Calculated properties

Cs4KF5 (R-3m)
functional: HSE06 hybrid DFT
calculated band gap Eg: 7.28 eV

intermetallic RbRhPb3 (P63/mmc)
functional: r2SCAN+rVV10
calculated band gap Eg: 0.00 eV

NOBr (Cm)
functional: HSE06+D3
calculated band gap Eg: 2.52 eV

barium magnesium mercury antimonide (BaMgHgSb2) (P3m1)
functional: DFT (PBE)
calculated band gap Eg: 0.00 eV

potassium platinum sulfide (KPt2S3) (R-3m)
functional: HSE06 hybrid DFT
calculated band gap Eg: 2.08 eV

half-Heusler YPtSb
functional: HSE06 hybrid DFT
calculated band gap Eg: 0.87 eV
observed: band gap 0.16 eV (high-temperature resistivity)

sodium arsenide (NaAs) (P212121)
functional: HSE06 hybrid DFT
calculated band gap Eg: 1.16 eV

KSbSe2 (C2/c)
functional: DD-r2SCANH with spin-orbit coupling
calculated band gap Eg: 2.07 eV

SrCaBiH (P4/nmm)
functional: HSE06 with spin-orbit coupling
calculated band gap Eg: 0.64 eV

potassium titanium sulfide (K3TiS4) (Pmm2), start: r²SCAN
functional: GW (G₀W₀@r2SCAN)
calculated band gap Eg: 2.27 eV

NbRh (P4/mmm)
functional: DFT (PBE)
calculated band gap Eg: 0.00 eV
observed: band gap 0 eV (L1_0, a metal, no gap)

dolomite-type CaSn(BO3)2
functional: r2SCAN meta-GGA
calculated band gap Eg: 4.73 eV

magnesium copper arsenide (MgCuAs) (P4/nmm)
functional: HSE06 hybrid DFT
calculated band gap Eg: 0.24 eV

NbXeBr5 (P-1)
functional: r2SCAN+rVV10
calculated band gap Eg: 1.93 eV

K3Mn2F7 (I4/mmm)
functional: HSE06 hybrid DFT
calculated band gap Eg: 4.95 eV

NaCu2O2(SO4)2 (C2/m)
functional: r2SCAN meta-GGA
calculated band gap Eg: 0.34 eV

TaSiCl8 (Pm)
functional: HSE06 hybrid DFT
calculated band gap Eg: 2.30 eV

Be2PN3 (C2221)
functional: r2SCAN meta-GGA
calculated band gap Eg: 4.22 eV

scandium titanium nitride (ScTi3N5) (Cm)
functional: evGW0
calculated band gap Eg: 2.22 eV

scandium aluminum oxide (Sc2Al4O9) (P-3c1)
functional: r2SCAN meta-GGA
calculated band gap Eg: 5.09 eV

rubidium gold bromide (RbAuBr3) (C2/m)
functional: PBE0
calculated band gap Eg: 2.64 eV

europium hafnium zirconium nitride (EuHfZr2N4) (R-3m)
functional: r2SCAN meta-GGA
calculated band gap Eg: 0.00 eV

intermetallic Cs3TlPb4 (Cmcm)
functional: HSE06 hybrid DFT
calculated band gap Eg: 0.91 eV

beta-RbCuC2
functional: DD-r2SCANH with spin-orbit coupling
calculated band gap Eg: 3.91 eV

RbCa2IO6 (P-31m)
functional: DFT (PBE)
calculated band gap Eg: 2.51 eV

barium strontium oxide (Ba9Sr11O20) (R-3m)
functional: GW (G₀W₀@r2SCAN)
calculated band gap Eg: 3.79 eV

NaB2CN (Pmmn)
functional: r2SCAN meta-GGA
calculated band gap Eg: 1.18 eV

Ti7O9 (C2/m)
functional: r2SCAN meta-GGA
calculated band gap Eg: 0.00 eV

CsTlOF2 (Cmcm)
functional: HSE06 hybrid DFT
calculated band gap Eg: 4.27 eV

K2HgTe (Fm-3m)
functional: HSE06 hybrid DFT
calculated band gap Eg: 2.38 eV

LiGaSeS (P21/c)
functional: DFT (PBE)
calculated band gap Eg: 1.76 eV

PdICl (P21/c)
functional: HSE06 hybrid DFT
calculated band gap Eg: 1.68 eV